Computed values

Q: What does mBEEF give for Zr2WSi2 (space group No. 127)?
A: The electronic DOS in a window of about ±0.2 eV centered on the Fermi energy is 0.328 states/eV per atom.

Q: What does optPBE-vdW give for C15 LaMg2?
A: The lowest optical-branch frequency at the BZ center (negative for an imaginary mode) is 58.46 cm⁻¹.

Task: estimate the DFT-r2SCAN result for BaIrSiO6 (space group No. 149) (+2% axial strain in the [11-20] direction).
Answer: electronic DOS in a window of about ±0.2 eV centered on the Fermi energy 0.202 states/eV per atom, electron spin polarization in an energy window around E_F 62.45 %, maximum site-projected spin moment 1.257 Bohr magnetons, ΔE vs. the undeformed cell 2.745 meV/atom and stress along the uniaxial loading direction (positive for tension) 3.193 GPa

Task: estimate the DD-PBE0 result for Ca2MgPAs (space group No. 36) ((010) biaxial strain, ε = +1.6%).
Answer: theoretical E_gap 1.97 eV

Q: What does DD-RSH-CAM give for GeS2 (space group No. 137)?
A: The theoretical minimum vertical band gap is 2.939 eV.

When AuSn2 (Pbca) is measured, the volume is 23.88 Å³/atom (diffraction).
Task: estimate the DFT-PBEsol result for AuSn2 (space group No. 166).
Answer: atomic volume 24.8 Å³/atom

Q: What does DFT-HSE06 give for Hf2AlSi2 (space group No. 71) ((010) biaxial strain, ε = -0.8%)?
A: The atomic volume is 16.5 Å³/atom.

Task: estimate the DFT-PBEsol result for Lu2PdAg (space group P4/mmm) (on the lattice of Sc2PdAg).
Answer: lowest optical-branch frequency at the BZ center (negative for an imaginary mode) 85.35 cm⁻¹

Q: What does OFR2 give for TiAgSn (space group F-43m) (on the lattice of ScAgSn)?
A: The theoretical E_gap is 0.00 eV.

Task: estimate the WC result for Ru2AuAl3 (space group P4/mmm).
Answer: atomic volume 14.1 Å³/atom

Q: What does DFT-r2SCAN give for FrRbTiCl6 (space group No. 216) (using the FrCsTiCl6 cell parameters)?
A: The ε_s is 7.9.

Task: estimate the DFT-HSE06 result for CaPtCu2 (space group No. 160) (remark: without LO-TO splitting).
Answer: highest Γ-point phonon frequency 230 cm⁻¹

Task: estimate the DFT-PBEsol result for W4Ti3 (space group No. 160).
Answer: atomic volume 15.7 Å³/atom

Q: What does WC give for Cu3Ge (space group No. 221)?
A: The electronic DOS in a window of about ±0.2 eV centered on the Fermi energy is 0.324 states/eV per atom and the ⟨v_F⟩ is 9.659 10⁵ m/s.

Q: What does r²SCAN+rVV10 give for Ti4AuAsC2 (space group P-6m2) (on the lattice of Ti4AuAsN2)?
A: The electronic DOS in a window of about ±0.2 eV centered on the Fermi energy is 0.652 states/eV per atom.

Measurements on Si (phase not stated) find a smallest direct gap of 3.4 eV (4 K).
Q: What does HLE17 give for Si (space group C2/m)?
A: The theoretical minimum vertical band gap is 1.383 eV.

Q: What does r²SCAN+rVV10 give for LaYCo (space group No. 71) (-0.8% axial strain in the [100] direction)?
A: The atomic volume is 25.4 Å³/atom.

Q: What does r²SCAN-L give for TiCo2Al2 (space group No. 139) (at 4 GPa)?
A: The net magnetization is 0.54 μ_B/atom.

In the lab, unstrained BaTa2O6 (orthorhombic) shows a band gap of 4.1 eV.
Q: What does TASK give for BaTa2O6 (space group No. 162) ((11-20) biaxial strain, ε = +1.5%)?
A: The theoretical E_gap is 5.41 eV.

Task: estimate the optB88-vdW result for MoTeS4 (space group No. 10).
Answer: electronic DOS in a window of about ±0.2 eV centered on the Fermi energy 0.378 states/eV per atom, electron spin polarization in an energy window around E_F 46.13 % and maximum site-projected spin moment 1.681 Bohr magnetons

Task: estimate the DFT-PBEsol result for ordered Al1.5Ga0.5SSe2 (space group No. 8) (remark: doubtful).
Answer: CBM effective mass 0.41 m_0

Q: What does revTPSS give for TiSiO4 (space group Cmmm) (at 20 GPa)?
A: The atomic volume is 8.7 Å³/atom.

Q: What does DFT-r2SCAN give for TaMo2 (space group No. 65)?
A: The formation energy is -0.16 eV/atom.

Task: estimate the DFT-PBEsol result for ScNb2Zn6 (space group P6/mmm).
Answer: lowest optical-branch frequency at the BZ center (negative for an imaginary mode) 99.51 cm⁻¹